C8H32N4O16P4 (space group I-4), pressure: 1 GPa
functional: r2SCAN+D3(BJ)
remark: doubtful: two programs disagree under rVV10
hole mass (harmonic mean over directions): 8.237 m_e

Co1 Ni3 (space group P6_3/mmc), biaxially strained by +1.2% in the (0001) plane
functional: EAM (force field)
energy relative to the unstrained cell: 3.662 meV/atom
mean in-plane stress, positive in tension: 4.237 GPa

gamma-trititanium pentoxide (space group C2/c)
functional: PBEsol+DMFT
computed band gap: 0.00 eV
experiment: Ti3O5 (C2/m): band gap = 0.14 eV

Ga2AlN2Sb (space group P63mc)
functional: rev-vdW-DF2
volume: 16.4 Å³/atom

In1 Ni4 Zr1 (space group F-43m)
functional: PBEsol
density: 9.187 g/cm³
mean distance to the nearest neighbour: 2.553 Å
lattice constant a: 6.831 Å
mean distance from the Zr site to its 16 nearest neighbours: 2.864 Å

Ga5 In2 P7 (space group R3m), uniaxial [0001] strain of +3%
functional: r2SCAN
lattice constant a: 3.920 Å
lattice constant c: 69.95 Å
density: 4.255 g/cm³
mean distance to the nearest neighbour: 2.421 Å
shortest distance from Ga to its first shell of neighbours: 2.390 Å
longest distance from Ga to its first shell of neighbours: 2.405 Å

Ni3 Pt5 (space group R-3m)
functional: SevenNet-0 (machine-learned potential)
lowest optical phonon at the zone centre (negative if imaginary): 22.18 cm⁻¹

ordered Ga0.2Al0.8Sb (space group I-4m2)
functional: PBEsol
bulk modulus: 53 GPa

Mg1 Mn1 Si1 (space group P4/nmm), uniaxial [001] strain of -1.2%
functional: rVV10
volume: 15.5 Å³/atom

Al5 Cr2 V2 (space group Immm)
functional: PET-OMat-S (machine-learned potential)
volume: 14.1 Å³/atom

cubic molybdenum monocarbide
functional: PBEsol
bulk modulus: 359 GPa

europium dicarbide (EuC2) (space group C2/c)
functional: HSE12s
remark: doubtful
computed band gap: 1.09 eV